Calculations on C10H16N2O3S4 [C2/c] with PBEsol+D3(BJ) yield a theoretical smallest direct gap of 2.923 eV. Calculations on YAlB2O6 [R-3] with r2SCAN (remark: doubtful) yield a hole mass (harmonic mean over directions) of 2.515 m_e. Calculations on Sr2BiI [R-3m] (P2/m order with 50% unlike pairs) with r2SCAN yield an energy relative to the R-3m order of 0.000 meV/atom. Calculations on InAsS3Se [P1] with PBEsol yield a lowest optical phonon at the zone centre (negative if imaginary) of 59.16 cm⁻¹, a mean electronic relative permittivity of 7.228 and a long-wavelength refractive index (mean over directions) of 2.688. Calculations on LaIn2BiSe4 [P2/m] ((010) plane strained biaxially by +2.4%, remaining dimensions unchanged) with PBEsol yield a reflectance at 589 nm of 48.29 %, a refractive index at 589 nm of 4.449, an extinction coefficient at 589 nm of 2.172, a refractive index at 193 nm of 0.787 and an extinction coefficient at 193 nm of 1.777. With HSE06, we obtain for tantalum phosphide [I41md] (biaxially strained by +1.5% in the (100) plane) a theoretical band gap of 0.00 eV. Experiment gives unstrained TaP (I41md) a band gap of 0 eV (metallic, no gap). With SevenNet-0 (machine-learned potential), we obtain for stishovite (silicon dioxide) [P42/mnm] a formation energy of -2.65 eV per atom. Measurements on it find a formation enthalpy of -874.4 kJ/mol (stishovite, 298 K). Calculations on NbCo2Sn [Fm-3m] with LDA yield a density of states within about 0.2 eV of the Fermi level of 1.219 states/eV per atom, a mean Fermi velocity of 1.698 10⁵ m/s, a spin polarisation near the Fermi level of -56.18 % and a largest spin moment on one atom of 0.652 μB.